Calculated properties

Formula; Space group; System; measured; Theory; Remark; Result
Sb; Fm-3m; -; -; DFT (r2SCAN); -; "density of states within about 0.2 eV of the Fermi energy 0.681 states/eV per atom; average Fermi velocity 14.20 10⁵ m/s"
Au7Cu3; C2, No. 5; -1.5% isotropic strain within the (100) plane; -; PBE+D3(BJ); doubtful: the k-mesh, or the interpolation on it, may be too coarse; density of states within about 0.2 eV of the Fermi energy 0.300 states/eV per atom
FeNiB2; Amm2, No. 38; uniaxial strain ε = -2.4% along [010]; -; DFT (LDA); -; "density of states within about 0.2 eV of the Fermi energy 0.496 states/eV per atom; average Fermi velocity 2.246 10⁵ m/s; degree of spin polarisation around EF 4.98 %; maximum site-projected spin moment 0.354 Bohr magnetons; energy difference ΔE with respect to the unstrained lattice 3.333 meV atom⁻¹; stress along the uniaxial loading direction (positive for tension) -5.452 GPa"
beta-Co; -; -; "Young's modulus = 199.7 GPa (β (fcc), 298 K), C11 = 225 GPa (298 K); Co (P63/mmc): shear modulus = 76.532 GPa"; DFT (PBE); -; "density of states within about 0.2 eV of the Fermi energy 1.192 states/eV per atom; average Fermi velocity 3.671 10⁵ m/s; degree of spin polarisation around EF -74.49 %; modulus of rigidity (Hill average) 101.6 GPa; VRH-averaged elastic modulus E 263.2 GPa; elastic stiffness c11 294.1 GPa"
CsNS; Amm2, No. 38; -; -; PBEsol+D3(BJ); -; "density of states within about 0.2 eV of the Fermi energy 0.776 states/eV per atom; average Fermi velocity 3.414 10⁵ m/s"
B2 RuTa; -; -; -; DFT (r2SCAN); -; "density of states within about 0.2 eV of the Fermi energy 1.455 states/eV per atom; average Fermi velocity 3.451 10⁵ m/s"
Ge2SiC; Cm, No. 8; -; -; GFN1-xTB (tight binding); -; density of states within about 0.2 eV of the Fermi energy 0.061 states/eV per atom
CaLu2ZrCu4; R-3m, No. 166; uniaxial strain ε = +1.5% along [0001]; -; DFT (PBEsol); -; density of states within about 0.2 eV of the Fermi energy 0.756 states/eV per atom
ZrMoN2; P-6m2, No. 187; [1-100], [11-20] shear strain component = +1.5%; -; DFT (PBEsol); -; "density of states within about 0.2 eV of the Fermi energy 0.532 states/eV per atom; energy difference ΔE with respect to the unstrained lattice 1.111 meV atom⁻¹; σ_shear 2.222 GPa"
Y2MnCoO6; P-6m2; -; -; DFT (PBEsol); not the ground state; "density of states within about 0.2 eV of the Fermi energy 0.444 states/eV per atom; degree of spin polarisation around EF -71.06 %; maximum site-projected spin moment 3.006 Bohr magnetons"
MoSiC2; P-4m2, No. 115; +1% isotropic strain within the (001) plane; -; WC; -; "density of states within about 0.2 eV of the Fermi energy 0.664 states/eV per atom; average Fermi velocity 3.951 10⁵ m/s"
AuInTeSe; R3m, No. 160; keeping the AuBiTeSe lattice; -; DFT (PBE); -; "density of states within about 0.2 eV of the Fermi energy 0.597 states/eV per atom; average Fermi velocity 5.146 10⁵ m/s"
MoReP2Cl2; Cm; -4.5% biaxial strain in the (100) plane; -; DFT (LDA); -; density of states within about 0.2 eV of the Fermi energy 0.480 states/eV per atom
α-Ti; P63/mmc, No. 194; [0001], [1-100] shear strain component = +5.4%; -; revPBE; -; "density of states within about 0.2 eV of the Fermi energy 1.137 states/eV per atom; average Fermi velocity 2.604 10⁵ m/s; energy difference ΔE with respect to the unstrained lattice 7.622 meV atom⁻¹; σ_shear 2.388 GPa"
LaBiTi2O6; R32, No. 155; under 7.5 GPa pressure; -; DFT (PBE); -; density of states within about 0.2 eV of the Fermi energy 0.353 states/eV per atom
SnCuPF; P4/mmm, No. 123; [001], [100] shear strain component = +1.5%; -; DFT (PBE); -; "density of states within about 0.2 eV of the Fermi energy 0.150 states/eV per atom; average Fermi velocity 11.79 10⁵ m/s; energy difference ΔE with respect to the unstrained lattice 0.261 meV atom⁻¹; σ_shear 0.310 GPa"
corundum-type Ti2O3; -; -; -; PW91; doubtful; density of states within about 0.2 eV of the Fermi energy 0.408 states/eV per atom
CuSrH3; Pm-3m, No. 221; -; -; WC; -; density of states within about 0.2 eV of the Fermi energy 0.052 states/eV per atom
Cd4SnSeTe4; R3m, No. 160; -; -; DFT (LDA); doubtful; density of states within about 0.2 eV of the Fermi energy 0.224 states/eV per atom
TaMnB2; Amm2; +1.5% biaxial strain in the (010) plane; -; vdW-DF-C09; -; "density of states within about 0.2 eV of the Fermi energy 0.555 states/eV per atom; average Fermi velocity 3.010 10⁵ m/s; degree of spin polarisation around EF 35.66 %; maximum site-projected spin moment 1.692 Bohr magnetons"
Fe2IrNi; P4/mmm, No. 123; -; -; DFT (PBE); doubtful; "density of states within about 0.2 eV of the Fermi energy 1.192 states/eV per atom; degree of spin polarisation around EF -51.71 %"
MoVSSe3; P3m1, No. 156; -; -; DFT (PBEsol); -; "density of states within about 0.2 eV of the Fermi energy 0.385 states/eV per atom; degree of spin polarisation around EF -32.73 %; maximum site-projected spin moment 0.585 Bohr magnetons"
Hf2CN; R-3m; +1% biaxial strain in the (0001) plane, other dimensions held; -; DFT (PBE); -; "density of states within about 0.2 eV of the Fermi energy 0.218 states/eV per atom; average Fermi velocity 9.106 10⁵ m/s"
Sc2ZnSi; P4/mmm, No. 123; under 6 GPa pressure; -; AM05; -; "density of states within about 0.2 eV of the Fermi energy 0.618 states/eV per atom; average Fermi velocity 2.943 10⁵ m/s"
HfMoS4; Cm, No. 8; -; -; r²SCAN+rVV10; -; density of states within about 0.2 eV of the Fermi energy 0.484 states/eV per atom
Ni2GeSi; Pmc21, No. 26; +1.5% isotropic strain within the (001) plane; -; WC; -; "density of states within about 0.2 eV of the Fermi energy 0.307 states/eV per atom; energy difference ΔE with respect to the unstrained lattice 3.886 meV atom⁻¹; mean in-plane normal stress in the tension-positive convention 3.174 GPa"
Au4CoIn2Sn; Pmm2, No. 25; -; -; DFT (r2SCAN); -; "density of states within about 0.2 eV of the Fermi energy 0.905 states/eV per atom; degree of spin polarisation around EF -64.57 %; maximum site-projected spin moment 2.109 Bohr magnetons"
LaRu2P2; I4/mmm, No. 139; +2.4% isotropic strain within the (110) plane; -; DFT (PBE); -; "density of states within about 0.2 eV of the Fermi energy 0.580 states/eV per atom; energy difference ΔE with respect to the unstrained lattice 15.21 meV atom⁻¹; mean in-plane normal stress in the tension-positive convention 5.619 GPa"
MoP; P-6m2; -; -; DFT (LDA); -; "density of states within about 0.2 eV of the Fermi energy 0.391 states/eV per atom; average Fermi velocity 6.212 10⁵ m/s"
CsBaSb4; Pm; +0.5% biaxial strain in the (100) plane; -; revPBE+D3(BJ); -; "density of states within about 0.2 eV of the Fermi energy 0.289 states/eV per atom; energy difference ΔE with respect to the unstrained lattice 0.234 meV atom⁻¹; mean in-plane normal stress in the tension-positive convention 0.165 GPa"
AgCuIn; I4mm, No. 107; -; -; DFT (PBEsol); -; "density of states within about 0.2 eV of the Fermi energy 0.251 states/eV per atom; average Fermi velocity 11.83 10⁵ m/s"
Ag3In4; Amm2, No. 38; -; -; DFT (PBE); -; density of states within about 0.2 eV of the Fermi energy 0.371 states/eV per atom